DFT results

Experimentally, TaN (P6/mmm) has a volume of 11.28 Å³/atom (diffraction). r²SCAN predicts that rock-salt tantalum(III) nitride has a volume of 10.6 Å³ per atom.
r²SCAN gives hexagonal CuNi [P6̄m2, hexagonal] (at 5 GPa) a mean Fermi velocity of 3.734 10⁵ m/s.
Measurements on unstrained ZnS (10-layer polytype, P63mc) find a volume of 19.76 Å³/atom (diffraction). Stillinger-Weber (force field) gives 10H-zinc monosulfide [P6₃mc, hexagonal] (-3% uniaxial deformation along [11̄00]) a volume of 19.7 Å³ per atom.
PBEsol gives KLiTe [P4/nmm] (remark: without LO-TO splitting) a top optical phonon of 349 cm⁻¹.
optB88-vdW predicts that WSn3Te8 [P-6m2] has a density of states within about 0.4 eV of the Fermi level of 0.586 states/eV per atom.
PET-OMAD-S+D3(BJ) (machine-learned potential) gives orthorhombic ordered W₀.₇₅Mo₀.₂₅S₂ [Imm2, orthorhombic] (biaxial ε∥ = +1.5%, (010) plane) a volume of 16.9 Å³ per atom.
In experiments on AlGaO3 (alloy, R-3c), the band gap is 6.45 eV (film, XPS energy-loss onset). PBEsol gives rhombohedral AlGaO₃ [R3c, rhombohedral] (-1% uniaxial deformation along [11̄00]) a theoretical band gap of 3.92 eV.
PBE predicts that monoclinic AlIn₂N₆Sc₃ [C2/m, monoclinic] (remark: doubtful) has a hole mass (harmonic mean over directions) of 0.668 m_e.
r²SCAN gives Pb3CdSn2S6 [Cmmm] (remark: doubtful: the average over energy may be far from the value at the Fermi level itself, and can even change the other way) a density of states within about 0.4 eV of the Fermi level of 0.026 states/eV per atom.
PET-OMat-S (machine-learned potential) predicts that tetragonal F₂OSb₂Sr₂Ti₂ [I4/mmm, tetragonal] (biaxial ε∥ = +0.5%, (001) plane) has an energy relative to the unstrained cell of 0.520 meV/atom and a mean in-plane stress, positive in tension of 0.789 GPa.
Experiment gives Ga0.5In0.5Sb (alloy, F-43m) at ambient pressure a band gap of 0.34 eV. WC gives CuPt-ordered InGaSb2 [R3m] (at 6 GPa) a theoretical band gap of 0.00 eV.
PBE predicts that rhombohedral ordered Ga₀.₅Al₀.₅P [R3m, rhombohedral] has a volume of 20.9 Å³ per atom.
r²SCAN predicts that trigonal InO₃Sc [P3m1, trigonal] has a lattice constant a of 3.383 Å, a lattice constant c of 5.964 Å, a density of 5.836 g/cm³, a mean distance to the nearest neighbour of 2.120 Å, a shortest distance from O to its first shell of neighbours of 2.001 Å and a longest distance from O to its first shell of neighbours of 2.902 Å.
Measurements on unstrained SnSe (Fm-3m) find a volume of 27.27 Å³/atom (diffraction). LDA gives α-stannous selenide [Pnma, orthorhombic] (biaxial ε∥ = -2.4%, (100) plane) a volume of 24.8 Å³ per atom.
PBEsol predicts that arsenopyrite-type cobalt diantimonide (-1.2% uniaxial deformation along [100]) has a density of states within about 0.4 eV of the Fermi level of 0.273 states/eV per atom, an energy relative to the unstrained cell of 1.464 meV/atom and a uniaxial stress, positive in tension of -2.033 GPa.
PET-OMat-S (machine-learned potential) predicts that tetragonal Fe₂MnNi₈Pd [P4mm, tetragonal] (+1.5% uniaxial deformation along [001]) has an energy relative to the unstrained cell of 1.108 meV/atom and a uniaxial stress, positive in tension of 2.114 GPa.
PBEsol predicts that trigonal CdMgO₆Zn₄ [P3m1, trigonal] (+1.5% strain along [11̄00], no Poisson relaxation) has a mean distance to the nearest neighbour of 1.994 Å, a shortest distance from O to its first shell of neighbours of 1.959 Å and a longest distance from O to its first shell of neighbours of 2.227 Å.
AM05 gives Sn2Ge3C7 [P3m1] a density of states within about 0.4 eV of the Fermi level of 0.123 states/eV per atom.
Measurements on unstrained SiC (6-layer polytype, P63mc) find a volume of 10.36 Å³/atom (diffraction). MACE-MPA-0 (machine-learned potential) predicts that moissanite-6H (carborundum) (biaxial ε∥ = -1%, (0001) plane) has a volume of 10.4 Å³ per atom.
PBE gives orthorhombic ordered Sn₀.₅Si₀.₅O₂ [Cmmm, orthorhombic] (biaxial ε∥ = -3%, (001) plane) (remark: without LO-TO splitting) a top optical phonon of 863 cm⁻¹.
PBEsol predicts that Cu3TaSe2S2 [Cmm2] (+2% biaxial strain in the (001) plane) has an energy relative to the unstrained cell of 4.907 meV/atom and a mean in-plane stress, positive in tension of 1.942 GPa.
LDA predicts that SnSSe [P3m1] (on the lattice of GeSSe) has a shear modulus (Hill average) of 35.50 GPa, a Young's modulus (Hill average) of 92.71 GPa, an elastic constant C11 of 206.1 GPa, an elastic constant C12 of 71.67 GPa and an elastic constant C13 of 39.43 GPa.
Experimentally, YTaO4 (phase not stated) has a density of 7.5 g/cm³ (Nb-activated phosphor). PBEsol gives T-yttrium orthotantalate [I4₁/a, tetragonal] a density of 7.631 g/cm³, a mean distance to the nearest neighbour of 1.959 Å, a lattice constant a of 5.175 Å, a lattice constant c of 10.85 Å and a mean distance from the Ta site to its 4 nearest neighbours of 1.887 Å.
PBE predicts that monoclinic GaO₃Sc [C2/m, monoclinic] (remark: doubtful) has a hole mass (harmonic mean over directions) of 2.050 m_e.